When diindium pentatelluride(I) (No. 9) is calculated with r2SCAN+rVV10, the mean atomic volume is 35 Å^3/atom. When In2Te5 (C2/c) is measured, the volume is 35.19 Å³/atom (diffraction).
When Bi3SBr3 (No. 11) is calculated with r2SCAN+rVV10, the theoretical E_g^dir is 1.07 eV.
When LiCuS (P4/nmm) is calculated with r2SCAN meta-GGA (remark: without LO-TO splitting), the maximum zone-center phonon frequency (no LO-TO splitting) is 357 1/cm.
We ran r2SCAN meta-GGA on LuPd2Zn (No. 225) and found that its ρ_calc is 11.10 g/cc, its energy above the lowest-energy combination of other phases is 49 meV per atom, its crystal binding energy relative to isolated atoms is 4.27 eV atom⁻¹ and its DOS at the Fermi level is 0.50 per eV per atom.
We ran r2SCAN meta-GGA on KN3 (potassium azide) (No. 123) (remark: without LO-TO splitting) and found that its maximum zone-center phonon frequency (no LO-TO splitting) is 2155 1/cm. As measured, KN3 (I4/mcm) has a highest zone-centre phonon of 2002 cm⁻¹ (infrared).
When MgHf (P4/nmm) is calculated with r2SCAN meta-GGA, the ΔH_f is 0.0 eV atom⁻¹.
We ran HSE06 hybrid DFT on RaTiO3 (No. 194) and found that its net magnetization is 0.0 μ_B/atom.
When ZrTe3 (zirconium tritelluride) (No. 11) (wavelength: 633, thickness: 10) is calculated with r2SCAN meta-GGA, the chroma C* is 5, the α_sol (flat surface) is 55 %, the visible light transmittance of a 10 nm thick film is 47 % and the width of the hyperbolic energy window is 0.50 eV.
When BaMg2RhH8 (No. 47) (wavelength: 633, thickness: 10) is calculated with PBEsol, for the best-conducting or the mean polarisation, the lowest plasmon energy for the electric field along the most conductive direction or averaged over directions is 2.02 eV.
We ran HSE06 hybrid DFT on Li2GeF6 (lithium hexafluorogermanate) (No. 150) and found that its theoretical E_gap is 9.1 eV.
We ran HSE06 hybrid DFT on BaThP2 (No. 166) and found that its net magnetization is 0.0 μ_B/atom.
When SrGeF6 (strontium hexafluorogermanate) (No. 148) is calculated with r2SCAN meta-GGA, the net magnetization is 0.0 μ_B/atom.
When Sr2CaTeO6 (No. 14) is calculated with r2SCAN meta-GGA, the ΔH_f is -2.6 eV atom⁻¹.
We ran r2SCAN+rVV10 on Ba2GaGeN (No. 11) and found that its mean atomic volume is 27 Å^3/atom. Measurements on Ba2GaGeN (P21/m) find a volume of 26.90 Å³/atom (diffraction).
When K2BeSi4O10 (No. 14) is calculated with r2SCAN meta-GGA, the ρ_calc is 2.56 g/cc, the energy above the lowest-energy combination of other phases is -14 meV per atom and the crystal binding energy relative to isolated atoms is 6.00 eV atom⁻¹.
When NaTi3N4 (No. 166) is calculated with r2SCAN meta-GGA, the theoretical E_gap is 0.0 eV.
When Rh6Sn5B2 (No. 189) is calculated with r2SCAN meta-GGA, the plasma energy ħω_p (r2SCAN) is 3.46 eV, the r2SCAN square-wire resistivity ρ (w = 8 nm, T = 300 K) is 42.9 micro-ohm cm, the phonon-limited resistivity at 77 K from the Ziman formula (r2SCAN) is 3.04 micro-ohm cm, the phonon-limited temperature coefficient of resistivity α (r2SCAN, 300 K) is 0.372 % per K, the Drude momentum relaxation time at T = 300 K calculated with r²SCAN is 21.2 fs and the maximum-to-minimum directional resistivity ratio is 1.09.
When Ti3Sb (No. 67) is calculated with r2SCAN meta-GGA, the ρ_calc is 6.14 g/cc, the energy above the lowest-energy combination of other phases is 52 meV per atom, the crystal binding energy relative to isolated atoms is 4.54 eV atom⁻¹ and the DOS at the Fermi level is 0.63 per eV per atom.
When ThCdGe (No. 139) is calculated with r2SCAN meta-GGA, the theoretical E_gap is 0.0 eV.
We ran r2SCAN meta-GGA on MoTc2Al (Fm-3m) and found that its net magnetization is 0.0 μ_B/atom.
We ran r2SCAN meta-GGA on YAlH6 (R-3m) (temperature: 600, doping: 21) and found that its conductivity mass for n-type doping of 10²¹ cm⁻³ at 600 K is 0.45 m_e, its Fermi surface complexity factor at an electron concentration of 10²¹ cm⁻³ and 600 K is 6.3, its (S²σ)_max for electron doping along the highest-PF axis (CRTA, τ = 10 fs, T = 600 K) is 55.8 μW/(cm K²), its conductivity effective mass m*_c at 600 K for a hole concentration of 10²¹ cm⁻³ is 0.77 m_e, its N_v*K* at 600 K for a hole density of 10²¹ cm⁻³ is 9.5 and its doping-optimized p-type power factor along the most favorable axis at 600 K for a 10 fs scattering time is 152.3 μW/(cm K²).
When CsKCu2O2 (No. 38) is calculated with r2SCAN+rVV10, the net magnetization is 0.0 μ_B/atom.
We ran linear response in PBEsol, with spin-orbit coupling on TiAl3-type Pd3Tl and found that its e-ph coupling parameter in the presence of spin-orbit interaction is 0.13.
We ran r2SCAN meta-GGA on Pd5InP (No. 123) and found that its ΔH_f is -0.6 eV atom⁻¹.